| Compound | Space group | System | experiment | Method | Remark | Result |
|---|---|---|---|---|---|---|
| CaNi3B | P4mm, no. 99 | - | - | GGA-PBEsol | - | bulk modulus 145 GPa |
| Al4PAs2Sb | I-42m | - | - | HISS+SOC | - | calculated smallest direct gap 1.994 eV |
| V2IrC | R-3m | - | - | LDA | - | volume 11.1 Å³ per atom |
| L10 VPt | - | -1% [001] uniaxial strain | unstrained VPt (P4/mmm): volume 14.08 Å³/atom (diffraction) | MEAM (force field) | - | volume 13.9 Å³ per atom |
| NaCd2GaSe4 | I-42m, no. 121 | - | - | PET-MAD-S 1.6 (machine-learned potential) | - | shear modulus (Hill average) 12.22 GPa; Young's modulus (Hill average) 33.33 GPa; elastic constant C11 59.06 GPa; elastic constant C12 35.20 GPa; elastic constant C13 36.25 GPa; elastic constant C33 41.26 GPa |
| Ag3PdCu2Sn2 | Amm2, no. 38 | - | - | r²SCAN | - | volume 16.8 Å³ per atom |
| Ru2Al3 | P-3m1, no. 164 | - | - | optPBE-vdW | - | formation energy -0.47 eV per atom |
| Ca2Mg3Ga | R-3m | - | - | SCAN | - | density of states within about 0.4 eV of the Fermi level 0.585 states/eV per atom |
| Sn3GeO8 | P-4m2 | at 5 GPa | - | LDA | - | calculated smallest direct gap 1.951 eV |
| Hf3ScP4 | P3m1 | - | - | TM | - | density of states within about 0.2 eV of the Fermi level 0.313 states/eV per atom |
| SrGaN | P4/nmm, no. 129 | -1% [100] uniaxial strain | - | optB88-vdW | - | volume 19.1 Å³ per atom |
| Zn2SnSiO6 | R3, no. 146 | - | - | r2SCAN+rVV10 | - | volume 9.7 Å³ per atom |
| KNa5H4F2 | Cm, no. 8 | - | - | r²SCAN | - | static dielectric constant 8.1 |
| zinc-blende InBi | - | - | - | r²SCAN | - | density of states within about 0.4 eV of the Fermi level 0.090 states/eV per atom |
| CdHgZn2Te4 | I-4, no. 82 | - | - | LDA | - | electron effective mass 0.05 electron masses |
| Ag4C2S5O | P1, no. 1 | - | - | r2SCAN+D4 | - | calculated band gap 0.70 eV |
| MnHfF6 | R-3, no. 148 | - | - | GGA-PBEsol | doubtful | electron effective mass 2.04 electron masses |
| B2NP | I-42d, no. 122 | +2% [100] uniaxial strain | - | r2SCAN-L | - | calculated band gap 2.45 eV |
| Ca2Ag | I4/mcm | - | - | r²SCAN | - | calculated band gap 0.00 eV |
| SrFeRhP2 | I-4m2, no. 119 | - | - | optPBE-vdW | - | density of states within about 0.4 eV of the Fermi level 0.490 states/eV per atom |
| Cd2SbAsBr2 | Pm, no. 6 | - | - | HSE06+D3(BJ) | doubtful: it includes the strain energy of another functional's geometry | energy of mixing from CdSbBr and CdAsBr in the P21/m structure -3.262 meV/atom |
| NaH2N | P-421m | - | - | rVV10 | - | lowest optical phonon at the zone centre (negative if imaginary) 136.1 cm⁻¹ |
| BaSrAg2P2 | P-3m1, no. 164 | under biaxial strain of -3.6% in the (0001) plane | - | N12 | without LO-TO splitting | highest zone-center phonon 295 cm⁻¹ |
| Ba2Zn2PSbF2 | P4mm, no. 99 | - | - | HSE | - | volume 22.5 Å³ per atom |
| Cs2HgGeS4 | C2, no. 5 | - | - | GGA-PBEsol | - | elastic Debye temperature 139.7 K |
| MgHg2Zn2Se5 | I-4m2, no. 119 | - | - | PET-MAD-S 1.6 (machine-learned potential) | - | formation energy -0.73 eV per atom |
| D019 MoIr3 | - | - | - | r²SCAN | - | calculated band gap 0.00 eV |
| ordered Sc0.75Ga0.25N | I4/mmm, no. 139 | - | - | PET-OMat-S+D3(BJ) (machine-learned potential) | - | volume 10.9 Å³ per atom |
| BaLaTe2 | R-3m, no. 166 | under biaxial strain of +1% in the (0001) plane | - | r²SCAN | - | strain normal to the (0001) plane -1.078 % |
| CaAl2C2 | P-3m1, no. 164 | - | - | mBEEF | - | electron effective mass 0.40 electron masses |
| TiRuAu2 | P4/mmm, no. 123 | - | - | LDA | - | density of states within about 0.2 eV of the Fermi level 0.428 states/eV per atom; mean Fermi velocity 2.282 10⁵ m/s |
| Mg2Cd4ZnS7 | R3m, no. 160 | - | - | PET-MAD-S 1.6+D3(BJ) (machine-learned potential) | without LO-TO splitting | highest zone-center phonon 410 cm⁻¹ |